Compound	Space group	Method	Remark	Result	observed
MgZn$_{3}$SeTe$_{3}$	R3m	HSE06	-	calculated band gap E$_{g}$ 2.32 eV	-
pyrite-type SiO$_{2}$	-	PBEsol	-	V/N 7.4 Å^3/atom	SiO2 (P3121): volume 12.56 Å³/atom (diffraction)
YInN2	Pmn21	PBEsol	doubtful	static dielectric constant ε$_{0}$ 12.4	-
TaAu	P4/nmm	WC	-	electronic density of states near the Fermi level (within about 0.2 eV) 0.787 states/eV per atom; mean Fermi velocity ⟨v$_{F}$⟩ 5.061 10⁵ m/s	-